{"compound": "BiMgNa", "space_group": "F-43m", "method": "r²SCAN", "computed minimum direct energy gap [eV]": 0.571}
{"compound": "CaSbO2Cl", "space_group": "P21/m", "method": "HSE", "computed minimum direct energy gap [eV]": 4.905}
{"compound": "SnHfZn2Mg2O8", "space_group": "C2/m", "method": "HSE", "computed minimum direct energy gap [eV]": 4.362}
{"compound": "BaTe", "space_group": "Pm-3m", "method": "HSE", "computed minimum direct energy gap [eV]": 1.716}
{"compound": "LaHSe2", "space_group": "P21/m", "system": "on the lattice of LaHS2", "method": "HSE", "computed minimum direct energy gap [eV]": 2.419}
{"compound": "PbLi2S3", "space_group": "Imm2", "system": "at the lattice parameters of Li2SnS3", "method": "EV93", "computed minimum direct energy gap [eV]": 1.464}
{"compound": "PbTiCa2O6", "space_group": "Fm-3m", "method": "HISS", "computed minimum direct energy gap [eV]": 4.609}
{"compound": "Zn3CdSe4", "space_group": "R3m", "method": "GW (G₀W₀@r²SCAN)", "computed minimum direct energy gap [eV]": 2.026, "experiment": "Zn3CdSe4 (alloy, F-43m): band gap = 2.46 eV (film, 15 K, photoluminescence)"}
{"compound": "rhombohedral barium titanium oxide", "space_group": "R3m", "system": "uniaxially strained by -2.4% along [1-100]", "method": "optB88-vdW", "computed minimum direct energy gap [eV]": 2.596, "experiment": "unstrained BaTiO3 (P4mm): smallest direct gap = 3.05 eV (298 K, optical absorption)"}
{"compound": "Tl2PdF6", "space_group": "Fm-3m", "method": "DD-RSH-CAM", "computed minimum direct energy gap [eV]": 4.787}
{"compound": "disodium diselenide", "space_group": "C2/m", "system": "at the lattice parameters of NaS", "method": "HSE", "computed minimum direct energy gap [eV]": 1.786}
{"compound": "Pb2MgSSe2", "space_group": "P-3m1", "method": "HSE", "computed minimum direct energy gap [eV]": 1.153}
{"compound": "ZnHgCd2Se4", "space_group": "Cm", "system": "-0.8% (001) biaxial strain", "method": "GGA-PBEsol", "remark": "doubtful: the gap is so narrow that the bands may be crossed or inverted", "computed minimum direct energy gap [eV]": 0.121}
{"compound": "beta-As2Te3", "space_group": "R-3m", "system": "+1.6% biaxial strain in the (0001) plane", "method": "BEEF-vdW", "computed minimum direct energy gap [eV]": 0.175, "experiment": "unstrained As2Te3 (C2/m): band gap = 1.0 eV (298 K)"}
{"compound": "Al5InP4As2", "space_group": "P3m1", "method": "LDA", "computed minimum direct energy gap [eV]": 1.293}
{"compound": "4H-zinc(II) sulfide", "system": "uniaxially strained by +2.4% along [11-20]", "method": "B1WC", "computed minimum direct energy gap [eV]": 3.148, "experiment": "unstrained ZnS (4H, P63mc): band gap = 3.85 eV"}